PtW in Pmma | DFT-r2SCAN | N(E) within ~0.4 eV of EF: 0.554 states/eV per atom
Ni2Nb in Immm | DFT-PBEsol | volume per atom: 12.6 Å³/atom
Pd2CoFe3 in P2/m | PBEsol+DMFT | calculated energy band gap: 0.00 eV
NaKPo in P4/nmm | DFT-r2SCAN | strong-absorption edge at α = 10 × 10⁴ cm⁻¹: 3.028 eV | power reflection coefficient at 589 nm: 18.37 % | real part of the complex refractive index at 589 nm: 2.473 | k at 589 nm: 0.239 | real part of the complex refractive index at 193 nm: 1.216 | k at 193 nm: 1.521
AuPtTaMg in P4mm, superlattice period 1 + 1 | DFT-r2SCAN | ρ_calc: 14.97 g/cm^3 | average nearest-neighbor distance: 2.802 Å | unit-cell parameter a: 2.920 Å | unit-cell parameter c: 7.770 Å | mean separation ⟨d⟩ between platinum and its 12 closest neighbors: 2.831 Å | mean separation ⟨d⟩ between gold and its 12 closest neighbors: 2.896 Å
Sc2AgCu in Cmcm | DFT-r2SCAN | ρ_calc: 5.846 g/cm^3 | average nearest-neighbor distance: 2.844 Å | unit-cell parameter a: 6.712 Å | b: 9.454 Å | unit-cell parameter c: 4.679 Å | mean separation ⟨d⟩ between copper and its 14 closest neighbors: 3.070 Å
Sn2SeS in P-1, superlattice period 2 + 2 | r²SCAN+rVV10 | ρ_calc: 5.640 g/cm^3 | average nearest-neighbor distance: 2.678 Å | unit-cell parameter a: 4.362 Å | b: 6.071 Å | unit-cell parameter c: 8.172 Å | mean separation ⟨d⟩ between sulfur and its 5 closest neighbors: 2.914 Å
Al2CoTi2 in I4mm | MACE-MPA-0 (machine-learned potential) | formation enthalpy: -0.45 eV atom⁻¹
CuRbC2 in P42/mmc | PET-OMat-S (machine-learned potential) | volume per atom: 25.7 Å³/atom; vs measured: volume = 25.13 Å³/atom (diffraction)
SnGaHf4 in Pbcm, superlattice period 2 + 2 | DFT-r2SCAN | ρ_calc: 12.02 g/cm^3 | average nearest-neighbor distance: 2.808 Å | unit-cell parameter a: 13.57 Å | b: 6.779 Å | unit-cell parameter c: 5.422 Å | mean separation ⟨d⟩ between tin and its 10 closest neighbors: 2.921 Å
tetragonal IrV | DFT-r2SCAN | N(E) within ~0.4 eV of EF: 1.029 states/eV per atom
RuCoFeGe in R-3m, superlattice period 2 + 2 | TM | calculated energy band gap: 0.00 eV